compound  symmetry  system  measured  theory  remark  result
Y3AuNiCuAl3  P-6  -  -  DFT (PBEsol)  without LO-TO splitting  maximum zone-center phonon frequency (no LO-TO splitting) 295 cm^-1
Ag3O  P-31m  -  -  DFT (PBEsol)  -  DOS near EF (about ±0.4 eV) 0.219 states/eV per atom
WTi2S5Te  P3m1  -  -  DFT-LDA  -  cell volume per atom 18.3 Å3/atom
Au3Ag  Pmm2  -  -  MS-PBEl  -  formation energy per atom -0.03 eV per atom
MgYCu2  Fm-3m  -  -  r2SCAN meta-GGA  -  cell volume per atom 18.1 Å3/atom
InGa3P3Sb  P3m1  -  -  r2SCAN meta-GGA  -  lowest zone-center optical phonon frequency (negative if imaginary) 44.79 cm^-1
chalcopyrite ZnSiP2  I-42d  -  band gap = 2.13 eV (77 K, pseudodirect, possibly indirect or defect-related; E perpendicular to c, absorption)  HSE06 hybrid DFT  -  calculated electronic band gap 2.00 eV
TaZrVN3  P3  -  -  r2SCAN meta-GGA  -  cell volume per atom 11.2 Å3/atom
3R-MoS2  R3m  -  volume = 17.68 Å³/atom (diffraction)  PET-OMat-S+D3(BJ) (machine-learned potential)  -  cell volume per atom 17.5 Å3/atom
FrRb3I4  Cmmm  -  -  DFT (PBEsol)  -  speed of sound (shear waves, polycrystal) 1.109 km s⁻¹; elastic Debye temperature θD 99.35 K
MgCdPtO4  Imma  -  -  DFT (PBEsol)  -  bulk modulus 145 GPa
Ag2Zn3  R-3m  -  -  vdW-DF-C09  -  cell volume per atom 14.8 Å3/atom
Cd2SnSiBi4  I-42m  -  -  DFT (PBEsol)  -  DOS near EF (about ±0.2 eV) 0.270 states/eV per atom; modulus of rigidity (Hill average) 9.43 GPa; polycrystalline Young's modulus (Hill) 26.20 GPa; C11 49.48 GPa; C12 34.77 GPa; C13 34.11 GPa
TaInO2  R-3m  -  -  DFT (PBEsol)  -  DOS near EF (about ±0.2 eV) 0.411 states/eV per atom; mean Fermi speed 6.027 10⁵ m/s
MgLu2SiO6  R-3  -  -  LMBJ  -  average electron effective mass 0.49 m_e
Mg4Zn4Se3S5  P1  -  -  DFT (PBEsol)  -  bulk modulus 62 GPa
Mg3Zn2O5  Immm  under an applied pressure of 4 GPa  -  r2SCAN meta-GGA  -  a-axis length 2.974 Å; cell length b 4.195 Å; lattice parameter c 14.84 Å; crystallographic density Dx 5.087 g cm⁻³; average nearest-neighbor distance 2.083 Å; shortest bond length from Zn to its first coordination sphere 2.098 Å
Ti6ZnSn2  P-62m  -  -  r2SCAN meta-GGA  -  crystallographic density Dx 6.031 g cm⁻³; average nearest-neighbor distance 2.694 Å; a-axis length 7.307 Å; lattice parameter c 3.514 Å; Zn-site bond length averaged over the 9 nearest neighbours 2.632 Å
Mg3Cd3S5Se  P3m1  -  -  PET-OMAD-S (machine-learned potential)  -  C44 13.87 GPa; Poisson's ratio from the Hill-averaged bulk and shear moduli 0.373; polycrystalline longitudinal sound velocity 4.530 km s⁻¹; speed of sound (shear waves, polycrystal) 2.037 km s⁻¹; elastic Debye temperature θD 236.4 K
LaYAuZn  F-43m  -  -  r2SCAN meta-GGA  -  formation energy per atom -0.59 eV per atom
SnO2  Pbca  under biaxial strain of +1.5% in the (001) plane  SnO2 (P42/mnm): band gap = 3.5 eV (n-type electrode)  r2SCAN meta-GGA  -  calculated electronic band gap 1.32 eV
Sr2Mn2OSe2F2  I4/mmm  -  -  r2SCAN meta-GGA  -  calculated direct gap Eg,dir 1.653 eV
Nb2CrMo3  R-3m  -  -  r2SCAN meta-GGA  -  crystallographic density Dx 8.940 g cm⁻³; average nearest-neighbor distance 2.697 Å; a-axis length 5.229 Å; lattice parameter c 12.37 Å; mean nearest-neighbour (NN) distance of chromium for a coordination number of 6 2.555 Å; mean nearest-neighbour (NN) distance of molybdenum for a coordination number of 6 2.595 Å
Sn2ZrSiO6  R3  -  -  rVV10  -  bulk modulus 46 GPa
HfMnFeP2  F222  -  -  r2SCAN+rVV10  -  cell volume per atom 12.6 Å3/atom
LuInW2O8  P-3m1  -  -  HSE06 hybrid DFT  -  formation energy per atom -2.34 eV per atom
CdAlAsSe  R3m  -  -  PET-OMat-S (machine-learned potential)  -  cell volume per atom 26.2 Å3/atom
RhSn  P6_3/mmc  -  RhSn (P213): volume = 16.90 Å³/atom (diffraction)  PET-OMAD-S (machine-learned potential)  -  cell volume per atom 18.7 Å3/atom
InGa6As5Sb2  Imm2  -  -  r2SCAN meta-GGA  -  lowest zone-center optical phonon frequency (negative if imaginary) 34.97 cm^-1
MgZr3  I4/mmm  -  -  DFT (PBEsol)  -  cell volume per atom 21.6 Å3/atom
CuAl4  R-3m  -  -  r2SCAN meta-GGA  -  DOS near EF (about ±0.2 eV) 0.348 states/eV per atom
Ca3Ga3Si2NbO14  P321  -  -  DFT (PBEsol)  -  one-third of the trace of the high-frequency dielectric tensor 3.646; isotropically averaged refractive index n(λ → ∞) 1.909; birefringence Δn (ne − no) 0.103